PtGa (space group P63/mmc), (20-21) surface by r2SCAN -> surface energy 1.27 J m⁻²
type-A epitaxial IrSi2 on 2.5 × 10²⁰ cm⁻³ doped Si by PBE -> W_sep 2.16 J m⁻², depth of the Fermi level in the slab's own bands 0.00 eV, log10 of the p-type specific contact resistance -8.34 Ω cm²
LaPt2B (space group P6222) by r²SCAN+rVV10 -> volume per atom 17.5 Å³/atom; vs expt.: volume = 17.38 Å³/atom (diffraction)
(01-15) perovskite mercury titanate surface (space group R-3c) by band alignment in G0W0 (on r²SCAN's bands) -> G₀W₀ ionisation potential (IP) 6.89 eV, depth of the G0W0 conduction band minimum below the vacuum level at the most stable surface 4.30 eV
tetragonal CaNd2Pd2 (space group P4/mbm) by r2SCAN -> calculated density 6.93 g/cm^3, formation energy ΔE_cp relative to the most competing phases 18 meV atom⁻¹, electronic DOS g(E_F) 0.83 per eV per atom
GaP, doped with 10^18.5 cm⁻³ Be, grown at 1000 °C with anion share 0.6 by HSE (33% exact exchange) defect energies in mass action -> log10 of the hole concentration in cm⁻³ 18.41, chemical-potential supersaturation -0.337 eV
Si: the Si(001) surface with 1 Cl and 2 H added, structure 2792e0 by r2SCAN -> energy difference ΔE with respect to the starting configuration -7.26 eV
cubic Cu3MgScSe4 (space group P-43m) by r2SCAN -> electronic part of the relative permittivity at the r²SCAN level 6.70